[WC] W3Ru (space group Pm-3n): density of states within about 0.2 eV of the Fermi energy = 1.056 states/eV per atom
[r²SCAN] Ga4Bi3As (space group R3m): theoretical band-gap energy = 0.0 eV
[PET-MAD-S 1.6 (machine-learned potential)] ZnSnP2 (space group P-4m2), -0.8% biaxial strain in the (001) plane: elastic strain energy = 0.920 meV atom⁻¹, avg. in-plane stress (+ = tension) = -0.819 GPa
[RS-DDH] SrPbF6 (space group R-3m), on the lattice of SrGeF6: theoretical lowest direct bandgap = 7.887 eV
[AM05] Mg3Zn3Se4Te2 (space group P3m1) (remark: doubtful: it includes the strain energy of another functional's geometry): E_form = -0.8 eV/atom
[r²SCAN] Cs2Rb2TeHI (space group Imm2): directionally averaged hole effective mass (harmonic mean) = 1.563 m_0, Γ-point frequency of the computational cell's topmost phonon branch = 683.8 cm⁻¹, energy relative to the composition-weighted average of Cs4TeHI and Rb4TeHI in their I4mm forms = 7.525 meV atom⁻¹
[HISS] HfTaW4C4 (space group P2/m): theoretical band-gap energy = 0.0 eV
[LDA] TiVGeSi3 (space group C2): density of states within about 0.2 eV of the Fermi energy = 0.342 states/eV per atom
[HSE06] cubic perovskite cesium magnesium chloride: theoretical lowest direct bandgap = 5.694 eV [lab value: CsMgCl3 (P63/mmc): band gap 8.5 eV]
[HSE06] AgHg2AlTe4 (space group I-42m), at 1.5 GPa (remark: without LO-TO splitting): highest phonon wavenumber at q = 0 (without LO–TO splitting) = 313 cm⁻¹
[r²SCAN] Zr2Pt2GaSb (space group I-42d), uniaxially strained by +1.6% along [110]: lowest ω_opt(Γ) (< 0 if imaginary) = 96.55 cm⁻¹
[rSCAN] Mn2CuGe (space group P4/mmm) (remark: doubtful: it includes the strain energy of another functional's geometry): E_form = -0.1 eV/atom